r2SCAN meta-GGA predicts that Na2Si2O5 (Pna21) has a volume of 12.9 Å³/atom. In the lab, Na2Si2O5 (Pna21) shows a volume of 13.07 Å³/atom (diffraction).
r2SCAN+rVV10 gives a (31-2) slab of grumiplucite (Bi2HgS4) a surface energy of 0.42 J/m2.
r2SCAN+rVV10 predicts that hexagonal InVCl3 (P63cm, hexagonal) has a volume of 24.1 Å³/atom.
r2SCAN+rVV10 gives the (10-11) surface of B6P (R-3m) (remark: about 0.6 eV less on a face of like energy) a semilocal electron affinity of 4.18 eV and a semilocal ionisation energy of 6.83 eV.
r2SCAN meta-GGA gives interstitial H in monoclinic Ti8ON3 (C2/m, monoclinic) a binding energy of one added H atom of 1.01 eV, a volume that one added H atom takes up of 1.8 Å³ and a change of the cell's net moment with one H atom added of 0.00 μB.
r2SCAN meta-GGA gives the cubic Ca7ZnF16 (110) surface (Fm-3m, cubic) a surface energy of 0.65 J/m2.
r2SCAN meta-GGA gives CaPbSnO3 (Pnma) (no spin) a density of 6.06 g/cm³ and a cohesive energy of 4.65 eV/atom.
r2SCAN meta-GGA predicts that monoclinic Pd8Ge2P (C2/m, monoclinic) has a volume of 14.9 Å³/atom.
r2SCAN meta-GGA gives rhombohedral Gd2LuNi9 (R3m, rhombohedral) an energy of formation of -0.35 eV/atom.
r2SCAN meta-GGA predicts that trigonal Bi2Mg4O9 (P-3c1, trigonal) has a bulk modulus of 141 GPa.
r2SCAN+U ΔSCF, scaled to measurement predicts that monoclinic KBa2I5 (P21/c, monoclinic) has an estimated energy of Ce³⁺'s lowest 4f-5d absorption of 3.24 eV.
r2SCAN meta-GGA gives Li3Ir2Al3 (R3m) an energy of formation of -0.66 eV/atom.